Computed values

ilmenite-type zinc metagermanate (R-3, no. 148) by r²SCAN => ρ_calc 6.26 g/cm³, formation energy ΔE_cp relative to the most competing phases 16 meV per atom, atomization energy per atom 4.53 eV atom⁻¹
monoclinic Na5Hf2F13 (C2/m, no. 12) by HSE06 => computed smallest valence-to-conduction band separation at the same k-point 9.04 eV
Li2NiO2 (P-3m1), start: r²SCAN by DFT (r²SCAN) => r²SCAN bandgap before the G₀W₀ correction 2.97 eV
kesterite-type CZGS by HSE06 => computed smallest valence-to-conduction band separation at the same k-point 1.95 eV; vs observed: band gap = 1.85 eV (kesterite, direct)
CuTaS3 (Pnma) by HSE06+D3 => computed smallest valence-to-conduction band separation at the same k-point 1.16 eV, ρ_calc 6.05 g/cm³, formation energy ΔE_cp relative to the most competing phases 18 meV per atom; vs observed: band gap = 1.24 eV (photoluminescence)
Gd2O2Te (I4/mmm) by r²SCAN => bulk modulus B_0 82 GPa
BaSrY4O8 (Pmc21) by r²SCAN => formation energy per atom -3.60 eV atom⁻¹
orthorhombic MoCoAs(111) surface (Pnma, no. 62) by r²SCAN => surface energy γ 1.55 J/m2
hexagonal LaRhIn (P-62m, no. 189) by GGA-PBEsol => volume per atom 22.4 Å^3/atom
stibnite antimony(III) sulfide (Pnma, no. 62) by derived from diffusion Monte Carlo on cohesion (with LDA's fixed nodes) and from the RPA on formation and cohesion (on r²SCAN's orbitals) => RPA underbinding in the cohesive energy 0.07 eV atom⁻¹
orthorhombic Y3SiTe2(001) surface (Immm, no. 71) by r²SCAN+rVV10 => work function 3.19 eV
monoclinic InAsTe3 (P2_1/m, no. 11) by optB86b-vdW => computed isolated monolayer bandgap 0.00 eV
tetragonal MnIr4 (I4/m, no. 87) by r²SCAN => modulus of elasticity in shear 181 GPa, Young's modulus of elasticity 451 GPa
rhombohedral bismuth magnesium titanate (Bi2MgTiO6) (R3, no. 146), (01-15) slab by r²SCAN => surface energy γ 0.93 J/m2
trigonal Ge2As2Te5 (P-3m1, no. 164) by optB86b-vdW => volume per atom 27.4 Å^3/atom
rhombohedral Bi3ScO6 (R-3, no. 148) by r²SCAN => formation energy per atom -1.82 eV atom⁻¹
AgSnF6 (P-1) by r²SCAN => maximum local magnetic moment 0.62 Bohr magnetons, net magnetization 0.00 T, energetic preference for ferromagnetism over the lowest-lying alternative ordering -2 meV per magnetic atom
monoclinic ordered Mg0.8Zn0.2O(101) surface (C2/m, no. 12) by r²SCAN => surface energy γ 1.04 J/m2
Cu2GeSeS2 (Cmc21), temperature: 1200 by PET-MAD => thermal expansion anisotropy (α_max − α_min along the cell axes) from 300 K to 1200 K in MD with a universal potential 2.7 ×10⁻⁶ K⁻¹
orthorhombic CdZn2O3 (Imm2, no. 44), gap: HSE06, wavelength: 589, thickness: 500 by r²SCAN+rVV10 with independent particles and HSE06's gap, at long wavelengths => index of refraction n(λ → ∞) at the independent-particle level 2.12, Δn(ω→0) in the IPA 0.021
hexagonal Y3NiAlSe7 (P6_3, no. 173) by r²SCAN => bulk modulus B_0 57 GPa
tetragonal RbZn4P3 (P4/mmm, no. 123) by a fit to the RPA's screening (on r²SCAN's bands) => inverse screening length μ 1.22 Å⁻¹
Heusler Co2TiSn (Fm-3m, no. 225) by r²SCAN => bulk modulus B_0 172 GPa
Cs2SnI6 (Fm-3m) by r²SCAN+rVV10 => formation energy per atom -1.08 eV atom⁻¹